Calculated properties

Compound & Symmetry & Functional & Remark & Result & measured \\
\hline
CrFeLu$_2$Si$_4$ & Amm2 & r2SCAN & - & largest local moment 2.02 μ_B; magnetic polarization J 0.36 T; magnitude of the spin polarisation of the Fermi-level density of states 10 %; lowest energy among non-FM spin configurations, referenced to FM 4 meV per magnetic atom & - \\
BaCa2P2 & P-3m1 & HSE06 & - & calculated minimum direct energy gap 2.25 eV & - \\
CaGdO$_6$Ti$_2$ & Pmn2$_1$ & r2SCAN & - & mean atomic volume 11.4 Å3/atom & - \\
SrEuRh4As4 & P4/mmm & r2SCAN & - & crystallographic density D$_x$ 8.11 g/cm3; E$_{compound}$ − E$_{competing}$ phases 0 meV/atom; cohesive energy of the solid 4.63 eV/atom; N(E$_F$) 0.54 per eV per atom & - \\
Cl$_4$CsTi & P4/mmm & r2SCAN+U+rVV10 & the magnetic order is undecided & largest local moment 0.82 μ_B; magnetic polarization J 0.00 T & - \\
GaMg$_2$ & P-62m & PBE & - & mean atomic volume 20.3 Å3/atom & GaMg2 (P-62c): volume 20.15 Å³/atom (diffraction) \\
NaLaS2 & R-3m & r2SCAN & - & electronic contribution to the dielectric constant from r2SCAN 4.80 & - \\
Au$_2$CaLiP$_2$ & P-3m1 & r2SCAN & - & net magnetization 0.00 μB/atom & - \\